Calculated properties

According to PBE, Mn2PdNi5 (space group Pmmm) has a density of states within about 0.2 eV of the Fermi level of 0.957 states/eV per atom, a spin polarisation near the Fermi level of 3.80 % and a largest spin moment on one atom of 3.197 μB.
At the SevenNet-0 (machine-learned potential) level, CuLaC2O6 (space group R-3) shows a formation energy of -1.81 eV per atom.
According to rev-vdW-DF2, PtMoTe4 (space group P-6m2) has a volume of 25.5 Å³ per atom.
At the EAM (force field) level, CoTi (space group Pm-3m) (in the unit cell of CoFe) shows a shear modulus (Hill average) of 88.15 GPa, a Young's modulus (Hill average) of 243.9 GPa, an elastic constant C11 of 382.4 GPa, an elastic constant C12 of 332.0 GPa, an elastic constant C44 of 189.4 GPa and a Poisson's ratio (Hill average) of 0.384. When unstrained CoTi (Pm-3m) is measured, the shear modulus is 54 GPa, the Young's modulus is 143 GPa, the C11 is 203 GPa (rectangular parallelepiped resonance), the C12 is 129 GPa (rectangular parallelepiped resonance) and the C44 is 68 GPa (rectangular parallelepiped resonance).